{"compound": "Pb₂SnGe", "space_group": "P4̄m2", "method": "DFT-LDA", "volume [Å³/atom]": 32.1}
{"compound": "V₂S₂SeTe", "space_group": "P3m1", "system": "cell parameters taken from Mo₂S₂SeTe", "method": "hybrid DFT (HSE06)", "magnetic moment [μB/atom]": 0.35}
{"compound": "Al₂SbAs", "space_group": "Pmn2₁", "method": "DFT-LDA", "lowest optical phonon at the zone centre (negative if imaginary) [cm⁻¹]": 58.24}
{"compound": "In₂B₂N₃P", "space_group": "P6̄m2", "method": "rev-vdW-DF2", "volume [Å³/atom]": 16.2}
{"compound": "Cu₂SSe", "space_group": "P6̄m2", "system": "12 GPa", "method": "WC", "volume [Å³/atom]": 16.4}
{"compound": "RbGaCuN₂", "space_group": "P4̄m2", "system": "uniaxial [001] strain of +3%, laterally clamped", "method": "PBE+D3(BJ)+SOC", "density of states within about 0.2 eV of the Fermi level [states/eV per atom]": 0.785}
{"compound": "Ta", "space_group": "Im-3m", "system": "+1.5% biaxial strain in the (001) plane, other dimensions held", "method": "DFT (PBE)", "density of states within about 0.2 eV of the Fermi level [states/eV per atom]": 1.347, "mean Fermi velocity [10⁵ m/s]": 5.892}
{"compound": "CaMn₂Ga₂", "space_group": "I4/mmm", "method": "vdW-DF2", "remark": "doubtful: it includes the strain energy of another functional's geometry", "formation energy [eV/atom]": -0.14}
{"compound": "fluorite-type nickel disilicide", "method": "DFT-LDA", "bulk modulus [GPa]": 161}
{"compound": "ScAlN₂", "space_group": "Pna2₁", "method": "DFT (PBEsol)", "lowest optical phonon at the zone centre (negative if imaginary) [cm⁻¹]": 151.4, "mean electronic relative permittivity": 5.968, "long-wavelength refractive index (mean over directions)": 2.443}
{"compound": "Ba₂SeS", "space_group": "P4/mmm", "system": "+3.6% biaxial strain parallel to (001), zero out-of-plane strain", "method": "DFT (PBEsol)", "energy relative to the unstrained cell [meV/atom]": 25.72, "mean in-plane stress, positive in tension [GPa]": 3.199}
{"compound": "HfZrO4", "space_group": "I41/a", "method": "DFT (PBEsol)", "formation energy [eV/atom]": -3.57}
{"compound": "PtGe₄STe₄", "space_group": "Cm", "method": "DFT-LDA", "remark": "doubtful", "density of states within about 0.2 eV of the Fermi level [states/eV per atom]": 0.129}
{"compound": "Sc3TiN4", "space_group": "Pm-3m", "method": "DFT (PBE)", "remark": "doubtful", "density of states within about 0.2 eV of the Fermi level [states/eV per atom]": 0.162}
{"compound": "NaLaZr₂O₆", "space_group": "P4/mmm", "method": "DFT (r2SCAN)", "lattice constant a [Å]": 4.088, "lattice constant c [Å]": 8.338, "density [g/cm³]": 5.247, "mean distance to the nearest neighbour [Å]": 2.216}
{"compound": "SnC", "space_group": "P63mc", "system": "+3% biaxial strain in the (0001) plane", "method": "HSE06@PBE", "computed band gap [eV]": 1.17}
{"compound": "CoTe2", "space_group": "P63/mmc", "method": "rev-vdW-DF2", "remark": "doubtful", "energy relative to the Pnnm structure [meV/atom]": 127.9}
{"compound": "PbSiCSn", "space_group": "R3m", "method": "r2SCAN+rVV10", "density of states within about 0.2 eV of the Fermi level [states/eV per atom]": 0.286}
{"compound": "In₃GaTe₂Se₂", "space_group": "C2", "method": "SevenNet-0 (machine-learned potential)", "volume [Å³/atom]": 30.6}
{"compound": "BiSb5Se3Te6", "system": "sheet, +1.5% uniaxial strain along a shortest lattice vector", "method": "DFT (PBEsol)", "energy relative to the unstrained cell [meV/atom]": 1.317, "uniaxial stress, positive in tension [N/m]": 0.931}
{"compound": "half-Heusler HfNiSi", "system": "-2.25% (001) biaxial strain", "method": "PW91", "lowest optical phonon at the zone centre (negative if imaginary) [cm⁻¹]": 242.7}
{"compound": "Ga₃AlP₃As", "space_group": "Cm", "system": "+1% (001) biaxial strain", "method": "HSE06@PBE", "computed smallest direct gap [eV]": 1.988}
{"compound": "RbCl", "space_group": "Pm-3m", "system": "-0.5% biaxial strain in the (110) plane", "method": "DFT (PBE)", "volume [Å³/atom]": 32.0, "measured": "unstrained RbCl (Fm-3m): volume 35.60 Å³/atom (diffraction)"}
{"compound": "indium monoarsenide", "space_group": "P6₃/mmc", "method": "revPBE", "formation energy [eV/atom]": -0.01, "measured": "InAs (ZnS type, F-43m): formation enthalpy -57.7 kJ/mol (298 K)"}
{"compound": "In5PAs4", "space_group": "I-4", "method": "MACE-MPA-0 (machine-learned potential)", "volume [Å³/atom]": 29.0}
{"compound": "Y₂TlAs₃", "space_group": "P6̄m2", "method": "PET-MAD-S 1.6 (machine-learned potential)", "elastic constant C11 [GPa]": 105.2, "elastic constant C12 [GPa]": 38.83, "elastic constant C13 [GPa]": 44.99, "elastic constant C33 [GPa]": 128.1, "elastic constant C44 [GPa]": -50.71}
{"compound": "Ti₄Si₃Ge", "space_group": "P2/m", "system": "-1.2% (001) biaxial strain", "method": "DFT (r2SCAN)", "density of states within about 0.2 eV of the Fermi level [states/eV per atom]": 0.495}
{"compound": "MnGa₄", "space_group": "Im3̄m", "system": "+1.2% (001) biaxial strain", "method": "DFT (PBEsol)", "largest spin moment on one atom [μB]": 1.102, "energy relative to the unstrained cell [meV/atom]": 2.909, "mean in-plane stress, positive in tension [GPa]": 2.288, "measured": "unstrained MnGa4 (cubic PtHg4 type, Im-3m): ordered moment 0.8 μB (for Mn, 1.5 K, neutron powder diffraction)"}
{"compound": "GaAlP₂", "space_group": "P4̄m2", "system": "-1.6% (100) biaxial strain", "method": "GFN1-xTB (tight binding)", "energy relative to the unstrained cell [meV/atom]": 4.880, "mean in-plane stress, positive in tension [GPa]": -2.286}
{"compound": "PtIrGe₂", "space_group": "Pmc2₁", "system": "+1.6% biaxial strain parallel to (001), zero out-of-plane strain", "method": "PET-OMat-S (machine-learned potential)", "energy relative to the unstrained cell [meV/atom]": 7.800, "mean in-plane stress, positive in tension [GPa]": 4.511}
{"compound": "platinum ditelluride", "space_group": "P3̄m1", "method": "DFT-LDA", "remark": "doubtful: it includes the strain energy of another functional's geometry", "formation energy [eV/atom]": -0.37, "measured": "formation enthalpy -81 kJ/mol (powder, 298.15 K, calorimetry)"}
{"compound": "Bi₄P₃Cl₃", "space_group": "C2/m", "system": "-1.5% (001) biaxial strain", "method": "PBE+D3(BJ)", "density of states within about 0.2 eV of the Fermi level [states/eV per atom]": 0.311, "energy relative to the unstrained cell [meV/atom]": 2.192, "mean in-plane stress, positive in tension [GPa]": -0.849}